* Zr4BiSbP2 in P-6m2: r²SCAN incompressibility 117 GPa
* Mo2Sb2O11 in R-3m: r2SCAN+rVV10 incompressibility 55 GPa
* Hf2NbPt in P4/mmm, No. 123: r²SCAN incompressibility 164 GPa
* ZrNi2B2 in I4/mmm, No. 139: r²SCAN incompressibility 245 GPa
* Sc4SnTe3 in I4/mmm, No. 139: r2SCAN+rVV10 incompressibility 68 GPa
* FeGaF5 in C2/m: r2SCAN+U incompressibility 52 GPa
* RbAmO2(CO3) in P63/mmc, No. 194: r²SCAN incompressibility 35 GPa
* Hf3Zr3FeBi2 in P-62m: r²SCAN incompressibility 111 GPa
* TaZn2Ga4 in I4/mmm: r²SCAN incompressibility 107 GPa
* Sc3Zn4Ga4 in Immm: r²SCAN incompressibility 89 GPa
* YPSe2S2 in P-1, No. 2: r2SCAN+rVV10 incompressibility 24 GPa
* Ta5Mn4Co in P4/mmm, No. 123: r²SCAN incompressibility 246 GPa
* ω-hafnium: r²SCAN incompressibility 112 GPa [expt.: Hf (phase not stated): bulk modulus 109 GPa (298 K, isothermal)]
* Cu4ScSe4 in I-42m, No. 121: r²SCAN incompressibility 68 GPa
* Sc3VRu4 in P4/mmm, No. 123: r²SCAN incompressibility 176 GPa
* cubic spinel Zn2GeO4 in Fd-3m: r²SCAN incompressibility 195 GPa [expt.: Zn2GeO4 (R-3): bulk modulus 117.8 GPa (powder, 295 K, synchrotron X-ray diffraction in a diamond anvil cell)]
* WCoPt in Imm2: r²SCAN incompressibility 275 GPa
* Y3Rh4P4 in Immm, No. 71: r²SCAN incompressibility 160 GPa
* LiUF5 in I41/a, No. 88: r2SCAN+U incompressibility 82 GPa
* CoC4O4·4H2O in C2/c: r2SCAN+U+rVV10 incompressibility 32 GPa
* CaCu2Ga in R-3m, No. 166: r²SCAN incompressibility 64 GPa
* Mg3Ga2Al in Ibam, No. 72: r²SCAN incompressibility 56 GPa
* Ti3Rh2In3 in P-62m, No. 189: r²SCAN incompressibility 136 GPa
* ScZrPt4Ga2 in P-6m2: r²SCAN incompressibility 177 GPa
* Hf3Pd2AuAl3 in P-62m: r²SCAN incompressibility 152 GPa
* Ce(OH)2Cl in P21/m: r2SCAN+U incompressibility 55 GPa
* Ni5Si3 in P63/mcm: r²SCAN incompressibility 188 GPa
* Zr4N3 in C2/m: r²SCAN incompressibility 211 GPa
* Ba3Si2P4 in C2/c: r2SCAN+rVV10 incompressibility 47 GPa
* Sm2Al3Ge4 in Cmce, No. 64: r²SCAN incompressibility 81 GPa
* VWMo6 in Cmmm, No. 65: r²SCAN incompressibility 270 GPa
* HoRh3B2 in P6/mmm, No. 191: r²SCAN incompressibility 229 GPa